First-principles data

We ran r²SCAN on V2Ru3Ir3 (space group R-3m) (1 + 1 superlattice) and found that its DOS within ~0.4 eV of EF is 0.801 states/eV per atom. When orthorhombic Cu2GeSe3 is calculated with PBEsol, the DOS within ~0.4 eV of EF is 0.198 states/eV per atom. We ran PBEsol on Rb2AlGaS4 (space group C2) (1 + 1 superlattice) and found that its enthalpy of formation is -1.15 eV atom⁻¹. When TaSe2 (space group R-3m) is calculated with HSE06+D3(BJ), the enthalpy of formation is -0.89 eV atom⁻¹. When Ca2Pb2AsP (space group P4mm) is calculated with LDA, the elastic stiffness c33 is 85.64 GPa, the elastic stiffness c44 is 21.32 GPa, the highest Γ-point phonon frequency of the simulation cell is 313.2 cm-1, the νH is 0.266, the polycrystalline P-wave velocity is 3.617 km s⁻¹ and the isotropic aggregate VS is 2.043 km s⁻¹. We ran r2SCAN+rVV10 on TiAlB4 (space group P6/mmm) (1:1 superlattice) and found that its DOS within ~0.4 eV of EF is 0.229 states/eV per atom. When Mo6RhGa (space group Pm-3) is calculated with TM, the DOS within ~0.4 eV of EF is 0.903 states/eV per atom. When CdHgO2 (space group P2_1/c) (2:2 superlattice) is calculated with LDA, the V/N is 13.2 Å³ per atom. Measurements on CdHgO2 (C2/m) find a volume of 15.04 Å³/atom (diffraction). We ran PET-OMat-S (machine-learned potential) on Rb2ZrI3Br3 (space group R3m) (1 + 1 superlattice) and found that its V/N is 42.4 Å³ per atom. We ran MACE-MPA-0 (machine-learned potential) on PtRhCo8 (space group P2_1/m) (2:2 superlattice) and found that its B0 is 209 GPa. When BaSrOTe (space group P4/nmm) (1:1 superlattice) is calculated with SCAN, the harmonic average of the effective mass of holes over crystal directions is 0.820 m_0. When Fe3CoAl2In2 (space group P4mm) (2 + 2 superlattice) is calculated with SevenNet-l3i5 (machine-learned potential), the enthalpy of formation is -0.13 eV atom⁻¹. When InGaBiAs (space group P-4m2) (2:2 superlattice) is calculated with HSE06, the DOS within ~0.4 eV of EF is 0.059 states/eV per atom. When Ag4PtAu (space group P-3m1) (4:4 superlattice) is calculated with r²SCAN, the calculated E_gap is 0.00 eV. When NbSeS (space group P3m1) (3 + 3 superlattice) is calculated with r2SCAN+D3(BJ), the B0 is 50 GPa. When Cs2PdBiSb (space group C2/m) (2 + 2 superlattice) is calculated with PBE0, the calculated E_gap is 1.82 eV.